Calculated properties

Task: estimate the r2SCAN result for Ni₁₆Nb₆Ge₃As₄ [R-3m, #166] (remark: with most of the surface rearranged).
Answer: area-averaged γ of the equilibrium crystal shape (ECS) 1.84 J/m², Wulff area fraction of the main facet family 38 %, particle flatness (Wulff model) 1.01, elongation ratio of the Wulff shape 1, sphericity of the Wulff shape 0.96 and formation energy of a 5-nanometer particle -0.187 eV per atom

As measured, MnP4 (monoclinic 8-layer (8L), C2/c) has a band gap of 0.28 eV (single crystal, thermal gap, twice the resistivity activation energy, resistivity vs temperature).
Q: What does HSE06 give for 2-MnP4 [P-1]?
A: The calculated electronic band gap is 1.54 eV.

Q: What does a hybrid's calculation of manganese's light (HSE06 ΔSCF on r2SCAN+U's structure, scaled to measurement) give for NaCaAlTeO6 [P312]?
A: The luminescence energy of divalent manganese is 2.44 eV.

Task: estimate the DD-r2SCANH with spin-orbit coupling result for Zn₂BPN₄ [I-4, #82].
Answer: calculated electronic band gap 5.10 eV

When Ca3WO6 (P21/c) is measured, the formation enthalpy is -2933 kJ/mol (298 K).
Q: What does r2SCAN+U give for tricalcium tungstate [R3, #146]?
A: The E_f is -3.03 eV per atom.

Task: estimate the r2SCAN+U result for LiMn₂(PO₄)₂·2H₂O [P1, #1].
Answer: site magnetic moment (max.) 4.24 μB, μ_0M_s 0.00 T and magnetic energy difference ΔE = E_other − E_FM (lowest-energy other order) -7 meV per magnetic atom

Task: estimate the HSE06 result for In₂TlMg₃Ca₃Si₃SbAs₂ [P31m, #157].
Answer: calculated smallest valence-to-conduction band separation at the same k-point 0.64 eV

Task: estimate the r2SCAN result for the (10-13) surface of SrO2 [P3121] (remark: perhaps lowered by a distortion).
Answer: E_surf 0.66 J/m²